## Ga3NPSb (Cm), (010) surface, 7.5 Å film
r2SCAN results
ionization energy: 5.30 eV

## HfTiZr2O2 (Pm)
PBEsol+DMFT results
largest lasting magnetic moment of any d shell in the paramagnetic regime: 0.057 Bohr magnetons
instantaneous d-shell moment (maximum over sites): 1.504 Bohr magnetons
effective mass enhancement: 1.079

## CoPSe (Pca21), As substituting for P, 1 in 8
r2SCAN results
substitutional energy: 0.35 eV

## BaPt2Ga2 (I4/mmm)
HSE06 results
density of states N(E) averaged over approximately E_F ± 0.4 eV: 0.454 states/eV per atom

## PbFCl-type CaHCl (P4/nmm), neutral H vacancy, 48-atom cell, from the pure elements
r2SCAN+D4 results
formation energy: 1.55 eV

## LiHfPtAl (F-43m), neutral Pt monovacancy (V_Pt), 32-atom host supercell
HSE06 results
computed largest spacing between adjacent energy levels near the Fermi level: 1.008 eV
computed ε(lowest unoccupied) − ε(highest occupied): 1.008 eV

## SnSe (P21/m), isolated sheet, 2L
PBEsol results
remark: doubtful: the cells may differ in a second way, such as a distortion that only some of them made, so their differences needn't come from the stated change
ionization energy: 4.49 eV
lab value: SnSe (orthorhombic (GeS-type, Pnma)): ionisation energy 4.92 eV ((100) face, XPS secondary cut-off)

## BiNbO4 (I41/a), neutral Nb antisite on the Bi site (Nb_Bi), 24-atom host supercell
r2SCAN results
avg. 1NN radial relaxation around the defect (+ outward, − inward): -0.125 Å
largest host-atom relaxation distance: 0.155 Å

## Zn6S3Se2Te (Cm), S-site Sb (Sb_S) (site 2 of 3), substituted fraction x = 1/9
OFR2 results
remark: doubtful: it includes the strain energy of another functional's geometry
substitutional energy: 2.71 eV

## (001) Cu2ZrSSeTe surface (C2/m), slab thickness = 21.1 Å
HSE06 results
ionization energy: 4.62 eV

## Ti4TaNbP2 (Amm2)
r2SCAN+D3(BJ) results
density of states N(E) averaged over approximately E_F ± 0.4 eV: 0.643 states/eV per atom
enthalpy of mixing ΔH_mix from the Cmcm end members Ti2TaP and Ti2NbP: 0.099 meV per atom

## SbP (P-1), neutral O interstitial (O_i), 36-atom host supercell
r2SCAN+D3(BJ) results
density of states N(E) averaged over approximately E_F ± 0.4 eV: 0.139 states/eV per atom